Calculated properties

With MACE-MPA-0 (machine-learned potential), we obtain for the (10-10) surface of TaNi3 (P6_3/mmc) (8.8 Å thin film) (remark: doubtful: the cell's symmetry or starting geometry may have kept it from a lower structure) a surface energy of 2.52 J/m2.
Calculations on a nanosheet of PdZrWSe6 (Cm) (2 ML) with rev-vdW-DF2 (remark: doubtful) yield a work function of 5.57 eV.
Calculations on a film with its surfaces parallel to the (110) planes of La3Zn2Al (thickness ~13 Å, In replacing the outermost Al atoms) with DFT (PBEsol) yield a density of states within about 0.2 eV of the Fermi level of 0.871 states/eV per atom.
Calculations on the (100) surface of ScPt2Zn (I-4m2) (7.6 Å thin film) with r²SCAN+rVV10 yield a density of states within about 0.2 eV of the Fermi level of 0.516 states/eV per atom.
Calculations on Ba6SrCa5Mg4 (C2/m) with PET-MAD-S 1.6 (machine-learned potential) yield a volume of 46.0 Å³/atom.
With DFT (PBEsol), we obtain for CsBeF3 (P2_12_12_1) a volume of 18.5 Å³/atom. When CsBeF3 (Pnma) is measured, the volume is 18.54 Å³/atom (diffraction).
Calculations on a Cd dopant on a Ga site in niobium gallium carbide (Nb2GaC) (R-3m) (1 in every 7 substituted) with DFT (r2SCAN) yield a substitution energy of 0.60 eV.
With MACE-MPA-0 (machine-learned potential), we obtain for Ti2CoNi3Al10 (Amm2) a transverse speed of sound in a polycrystal of 4.298 km/s and an elastic Debye temperature of 591.2 K.
With DFT (r2SCAN), we obtain for a neutral Pd vacancy in Ba2Pd6AlB (C2/m) (30-atom cell) a density of states within about 0.4 eV of the Fermi level of 0.384 states/eV per atom.
With MS0, we obtain for a Sb dopant on a Sn site in ordered Sn0.125Ge0.625Si0.25 (Pmm2) (1 in every 4 substituted) (remark: doubtful: it includes the strain energy of another functional's geometry) a substitution energy of 0.86 eV.
With WC, we obtain for the (001) surface of SrGa2Al (Pnma) (5.7 Å thin film) (remark: doubtful) a work function of 3.07 eV.
Calculations on the (001) surface of Nb2V2C3 (C2/m) (5.0 Å thin film) with DFT (r2SCAN) yield a work function of 3.98 eV.
With DFT (PBEsol), we obtain for K3Ag3Sb2 (R-3m) (remark: doubtful) a mean electronic relative permittivity of 9.406 and a long-wavelength refractive index (mean over directions) of 3.067.
With DFT (LDA), we obtain for Sc5SnBi4 (I4/m) a density of states within about 0.4 eV of the Fermi level of 0.371 states/eV per atom.
With hybrid DFT (HSE06), we obtain for Ag2ZnGeSe4 (C2) a volume of 25.1 Å³/atom.
Calculations on a neutral Ta antisite on the W site in Ta3W2N5 (P-6m2) (40-atom host supercell, chemical potentials taken from the elemental phases) with r²SCAN+SOC (remark: doubtful: the cell isn't fully relaxed) yield a formation energy of -2.74 eV.
Calculations on HoPtSi (Pnma) with DFT (PBEsol) yield a magnetic moment of 1.23 μB/atom.
Calculations on CaSbSe2F (P4/nmm) with rev-vdW-DF2 yield a volume of 22.7 Å³/atom.
Calculations on a neutral Bi antisite on the Ni site in NiBiSe (P2_13) (supercell of 24 atoms) with DFT (PBEsol) yield a density of states within about 0.4 eV of the Fermi level of 0.435 states/eV per atom.
With DFT (r2SCAN), we obtain for a neutral S vacancy in ScPd5S (P4/mmm) (28-atom host supercell, chemical potentials taken from the elemental phases) a formation energy of 1.37 eV.
Calculations on a Sb dopant on a Nb site in NbPt2 (Immm) (1 in every 9 substituted) with DFT (r2SCAN) yield a density of states within about 0.4 eV of the Fermi level of 0.553 states/eV per atom.
Calculations on a neutral Ga vacancy (next to 3 Pt) in Zr2PtPdGa2 (P-6m2) (supercell of 36 atoms) with hybrid DFT (HSE06) yield a density of states within about 0.4 eV of the Fermi level of 0.570 states/eV per atom.
With DFT (r2SCAN), we obtain for K2SiH6 (P-3m1) a lattice constant a of 5.336 Å and a lattice constant c of 4.472 Å.
With DFT (PBEsol), we obtain for a Ti dopant on a Hf site in Hf2CoAl8 (P4/mmm) (1 in every 8 substituted) a substitution energy of 0.12 eV.